DFT results

Crystal, Symmetry, Case, Method, Result, experiment
ZrSrF₆, Fm-3m, -, B3LYP, calculated smallest direct gap 9.531 eV, -
Ga2AlP2As, I-4m2, -, RS-DDH, calculated smallest direct gap 2.085 eV, -
Al₄P₃As, P-4m2, "+1.6% strain along [100], no Poisson relaxation", HSE06 hybrid DFT, calculated smallest direct gap 2.136 eV, -
RbBrF₂, P6₃/mmc, +2% (0001) biaxial strain, revTPSS, calculated smallest direct gap 3.230 eV, -
Ca4AsS2Cl, I4/mmm, -, r²SCAN+D3(BJ), calculated smallest direct gap 1.690 eV, -
AuNa₃I₂, I4/mmm, -, HSE06 hybrid DFT, calculated smallest direct gap 3.416 eV; hole mass (harmonic mean over directions) 1.128 m_e; shear modulus (Hill average) 8.55 GPa; Young's modulus (Hill average) 21.74 GPa; elastic constant C11 27.14 GPa; elastic constant C12 13.82 GPa, -
Al₂GaN₃, I-4m2, pressure: 6 GPa, RS-DDH, calculated smallest direct gap 5.203 eV, "Al2GaN3 (alloy, P63mc): band gap 4.87 eV (film, optical transmittance and reflectance)"
LiZn2ScSe4, I-42m, at 1.5 GPa, HSE06 hybrid DFT, calculated smallest direct gap 3.310 eV, -
chalcopyrite GaAgS₂, -, uniaxial strain ∥ [001]: -1.5%, r2SCAN meta-GGA, calculated smallest direct gap 1.595 eV, "unstrained GaAgS2 (chalcopyrite, I-42d): band gap 2.6 eV (direct, approximate)"
K2PbHfTe4, P2/m, at 1.5 GPa, HSE06 hybrid DFT, calculated smallest direct gap 0.906 eV, -
SnCa₄N₄, P-1, -, r²SCAN50, calculated smallest direct gap 4.708 eV, -
KRbIn2As2O, Cm, +1.5% shear strain between [010] and [100], r²SCANh, calculated smallest direct gap 1.703 eV; energy relative to the unstrained cell 0.389 meV/atom; shear stress 0.310 GPa, -